DFT results

optB86b-vdW gives the (11-20) surface of intermetallic RuCoNi2 (R-3m) (7.6 Å film) an E_vac − EF of 4.69 eV.
r²SCAN+SOC predicts that a neutral Ga monovacancy in Sc5Ga2Te (scandium gallium telluride) (Fmmm) (32-atom cell, from the pure elements) (remark: doubtful: it includes the strain energy of another functional's geometry) has a ΔEf of 2.47 eV.
PET-OMat-S (machine-learned potential) predicts that Sr6AlSb2 (P-62m) has an atomic volume of 38.1 Å³ per atom.
r²SCAN+D3(BJ) gives a neutral Au antisite on the Cu site in intermetallic Mg3Y3AuCu2 (P31m) (27-atom cell, from the pure elements) a ΔEf of -1.69 eV.
HSE06 gives a (101) film of Mg2PdSn2 (about 9 Å thick (on the ordered crystal's own axes), with Cd for the outermost Mg) an E_vac − EF of 3.94 eV.
HSE06 predicts that Ti substituting for Ta in TaPt2Ni (Pmmn) (1 in 8) has a ΔE_sub of -0.24 eV.
HSE06 gives Hf8Si (hafnium silicide) (I4/mmm) (remark: doubtful: it includes the strain energy of another functional's geometry) an E_form of -0.05 eV atom⁻¹.
r²SCAN+rVV10 predicts that CoB2O4 (C2/c) (remark: not the ground state; doubtful: the cell isn't fully relaxed) has a maximum spin magnetic moment on a single atom of 2.662 Bohr magnetons.
r²SCAN+D3(BJ) predicts that V2Te3 (C2/m) has a unit cell dimension a of 14.30 Å, a b-axis length of 3.392 Å, a unit-cell parameter c of 11.94 Å, a mass per unit volume of 6.773 g/cm³, an average nearest-neighbor distance ⟨dNN⟩ of 2.665 Å and a conventional-cell β of 124.8 degrees.
AM05 gives substitutional Ge on the Si site in Ba3SiO5 (I4/mcm) (1 in 8) a computed maximum gap around the Fermi energy of 3.537 eV and a computed E_LUMO − E_HOMO of 3.537 eV.
rVV10 predicts that AlB7N4P4 (Cm) has an E_form of -0.37 eV atom⁻¹.
PBEsol predicts that the (0001) surface of Pd3Te2 (palladium telluride) (R32) (5.3 Å film) has a surface energy σ of 1.06 J/m2.
PET-OMat-S (machine-learned potential) predicts that substitutional In on the Sn site in intermetallic ZnSnBi2 (I-42d) (1 in 8) has a ΔE_sub of 0.03 eV.
DD-RSH-CAM predicts that NH4At (P-43m) has a computed maximum gap around the Fermi energy of 4.351 eV and a computed E_LUMO − E_HOMO of 4.351 eV.
HSE06 gives LaSF (P-6m2) a unit cell dimension a of 4.127 Å, a unit-cell parameter c of 4.023 Å, a mass per unit volume of 5.315 g/cm³, an average nearest-neighbor distance ⟨dNN⟩ of 2.628 Å and a min. internuclear distance of 2.383 Å. Experimentally, LaSF (tetragonal PbFCl type, P4/nmm) has a density of 5.581 g/cm³ (X-ray density).
TM gives the (11-20) surface of PtFeO2 (platinum iron oxide) (R-3m) (8.3 Å film) a magnetization M of 0.93 μB per atom.
r²SCAN+SOC gives intermetallic Zr2TiMoZn2 (Cmmm) a DOS near EF (about ±0.4 eV) of 0.805 states/eV per atom and a mixing energy relative to Ti3MoZn2 and Zr3MoZn2 in the Cmmm structure of -1.966 meV/atom.
HSE06 predicts that a neutral Ir monovacancy (site 1 of 2) in intermetallic VCrIr6 (P-6m2) (24-atom cell) has a DOS near EF (about ±0.4 eV) of 0.446 states/eV per atom.
PBEsol gives the (10-10) surface of intermetallic Co5Pd (P-3m1) (13.1 Å film) an E_vac − EF of 4.79 eV.
PBEsol predicts that PdGa (P213) has a DOS near EF (about ±0.2 eV) of 0.269 states/eV per atom.
N12 gives a sheet of SrThBr6 an ionisation energy of 6.39 eV.
HSE06+D3(BJ) gives a sheet of TaSe2 (R-3m) (1 layer) an E_vac − EF of 4.71 eV. Experiment gives TaSe2 (P63/mmc) a work function of 5.5 eV (film, 4 layers, in-situ ultraviolet photoemission).
PBEsol predicts that a neutral Ge monovacancy in Co2GaGe (cobalt gallium germanide) (Fm-3m) (32-atom cell) has a DOS near EF (about ±0.4 eV) of 0.617 states/eV per atom, a spin polarization P close to the Fermi level of 19.51 % and a maximum spin magnetic moment on a single atom of 0.465 Bohr magnetons.
PET-OMAD-S (machine-learned potential) gives YSc2Hf3C3N3 (Cm) an atomic volume of 12.3 Å³ per atom.
mBEEF predicts that Mg7CuSi4 (Cm) (middle pair) has a DOS near EF (about ±0.4 eV) of 0.260 states/eV per atom.
vdW-DF-cx predicts that K2Na2PbO4 (potassium sodium lead oxide) (C2/m) has a computed band-gap energy of 1.05 eV.
HSE06 predicts that Mg2CdZnTe4 (magnesium cadmium zinc telluride) (I-42m) has a computed maximum gap around the Fermi energy of 2.388 eV and a computed E_LUMO − E_HOMO of 2.388 eV.
r²SCAN predicts that a neutral Y monovacancy (next to 6 Al and 1 Pt) in intermetallic Y4PtAl3 (Pmm2) (32-atom cell, from the pure elements) has a ΔEf of 2.82 eV.
r²SCAN gives the (001) surface of BaIr4In6 (I-42m) (9.9 Å film) a computed band-gap energy of 0.00 eV.
HSE06 gives a neutral Mg-on-P antisite in a sheet of CaMgP2Se6 (30-atom cell) (remark: doubtful) a cell spin magnetic moment of 3 Bohr magnetons.
r²SCAN+D3(BJ) predicts that a sheet of CuBi (Pmma) (1 layer) has an E_form of 0.19 eV atom⁻¹.
HSE06 gives a neutral Yb antisite on the Bi site in intermetallic Yb4Bi3 (I-43d) (28-atom cell, Yb-rich) (remark: doubtful: it includes the strain energy of another functional's geometry) a ΔEf of -0.06 eV.